Simulation summary

At the LDA level, ZrTiSn2 in Pmn21 (-2.25% biaxial strain in the (010) plane, other dimensions held) shows a strain-induced change in total energy of 17.36 meV per atom and an average in-plane stress (tensile positive) of -6.354 GPa.
According to r2SCAN+SOC, a sheet of Mo1 Te4 W1 (remark: without LO-TO splitting) has a maximum zone-center phonon frequency (no LO-TO splitting) of 283 cm⁻¹.
At the r²SCAN level, Al3 Ni1 Ru2 in #65 ((001)-plane biaxial strain: +1.5%) shows a calculated VBM–CBM gap of 0.0 eV.
At the PBE0@PBE level, HfPtS4 in P2/m (+2% biaxial strain in the (100) plane, other dimensions held) shows a calculated VBM–CBM gap of 1.9 eV.
According to HSE06@PBE, Al1 In1 O3 in #160 ((10-10)-plane biaxial strain: -2.25%) has a calculated VBM–CBM gap of 3.7 eV.
At the PBE0@PBE level, lithium metaphosphate (LiPO3) in #160 shows a calculated minimum direct band gap of 6.039 eV.
According to GGA-PBEsol, Al2 Ga2 Sr1 in #44 has a calculated VBM–CBM gap of 0.0 eV.
According to PBE+D3(BJ), Al1 As4 Ga4 N1 in #119 (remark: doubtful: it includes the strain energy of another functional's geometry) has a formation energy of -0.2 eV atom⁻¹.
At the GGA-PBE level, CoCuSi2 in Pmc21 shows a DOS within ~0.2 eV of EF of 0.302 states/eV per atom.
At the GGA-PBEsol level, Ge2 Ni1 Pd1 in #31 (-2.4% [010] uniaxial strain) shows a d_max from Ge to its first coordination shell of 2.877 Å and an average Poisson strain of 0.954 %.
According to GGA-PBEsol, CuPt-ordered In2PAs in R3m has a lattice parameter a of 4.231 Å, a c-axis length of 20.74 Å, a volumetric mass density of 5.199 g/cm3 and an average nearest-neighbour interatomic distance of 2.570 Å.
According to PET-OMat-S (machine-learned potential), AlWMo in Imm2 (at 16 GPa) has an average volume per atom of 15 Å³ per atom.
At the GGA-PBE level, Tm2MnB4 in Ibam shows a lattice parameter a of 8.009 Å, a cell parameter along the b axis of 10.04 Å and a c-axis length of 5.143 Å.
According to r²SCAN, Ca1 Pt2 in #227 (in the CaAl2 lattice) has a B0 of 74 GPa.
According to LDA, CsTlCl3 in Fm-3m (+2% uniaxial strain along [110]) (remark: doubtful) has a mh* (harmonic average over directions) of 0.575 m_0.
According to PET-MAD-S 1.6 (machine-learned potential), Ag5 Cu1 Sn2 in #6 has a B0 of 83 GPa.
According to rev-vdW-DF2, Ca1 Cl4 Sn1 in #129 (at 3 GPa) has a mh* (harmonic average over directions) of 1.293 m_0.
At the GGA-PBEsol level, K1 Nb2 O6 Sc1 in #123 shows a DOS within ~0.2 eV of EF of 0.497 states/eV per atom.
According to GGA-PBEsol, La1 O4 Sc1 Sr1 in #107 has a formation energy of -3.4 eV atom⁻¹.
According to GGA-PBE, Co1 Ni1 O6 Sr2 in #123 ((100)-plane biaxial strain: -3.6%) has a calculated VBM–CBM gap of 0.0 eV.
According to GGA-PBEsol, Co1 Fe3 Ni4 Pt4 in #25 (-1% [100] uniaxial strain) has a DOS within ~0.4 eV of EF of 0.892 states/eV per atom, a degree of spin polarisation around EF of -51.60 % and a maximum spin magnetic moment on a single atom of 3.049 μB.
At the LDA level, C3 Nb1 Ta1 Ti1 in #107 shows an average volume per atom of 10 Å³ per atom.
According to GGA-PBEsol, Ag1 La1 O6 Sn2 in #123 (at 8 GPa) has a calculated minimum direct band gap of 2.073 eV.
At the GGA-PBEsol level, As2 Bi1 Mg6 Sb1 in #39 (remark: doubtful: it includes the strain energy of another functional's geometry) shows an energy relative to the Fmm2 ordering of -14.69 meV per atom.
According to GGA-PBEsol, Al2 V1 in #139 (remark: not the ground state) has a net spin moment of 0.2 μB per atom.
According to GFN1-xTB (tight binding), C1 Si5 in #156 has an average volume per atom of 18 Å³ per atom.
As measured, ScNbO4 (monoclinic wolframite-type, P2/c) has a band gap of 4.8 eV (powder, UV-vis diffuse reflectance). At the r2SCAN0 level, scandium niobate (ScNbO4) in #115 shows a calculated VBM–CBM gap of 4.4 eV.
At the GGA-PBE level, O8 Si3 Sn1 in #160 shows a formation energy of -2.3 eV atom⁻¹.
According to r²SCAN, C6 Si1 Ta5 Ti2 in #160 has an average volume per atom of 12 Å³ per atom.
According to HSE03, Rb2NaAgTi2O6 in C2 (+6.75% shear strain between [001] and [010]) has a calculated VBM–CBM gap of 3.7 eV.
According to rev-vdW-DF2, Ge2Ga2Te5 in P-3m1 has a volumetric mass density of 6.278 g/cm3, an average nearest-neighbour interatomic distance of 2.843 Å, a lattice parameter a of 4.131 Å, a c-axis length of 16.52 Å and an average Te-site bond length (first coordination sphere) of 2.929 Å.
At the GGA-PBEsol level, NiW2 in Fm-3m shows a DOS within ~0.2 eV of EF of 1.210 states/eV per atom and a Fermi-surface average of vF of 3.925 10⁵ m/s.